DFT results

| crystal | space group | system | functional | result | measured |
|---|---|---|---|---|---|
| arsenious oxide | - | freestanding sheet | PBE+D3 | E_vac − E_VBM 6.05 eV | - |
| Fe-Pt-Mn compound FePt₂Mn | Pmmm, orthorhombic | uniaxially strained by -3% along [010] | LAK | density of electronic states g(E) within roughly 0.4 eV on either side of the Fermi level 0.400 states/eV per atom; maximum local spin moment 3.911 Bohr magnetons | - |
| MnFeNi6 | P4/mmm | +3.6% biaxial strain in the (110) plane | MEAM (force field) | atomic volume 11.8 Å^3/atom | - |
| elemental tantalum | Im3̄m, cubic | - | r2SCAN | atomic volume 18.2 Å^3/atom | volume = 18.06 Å³/atom (diffraction) |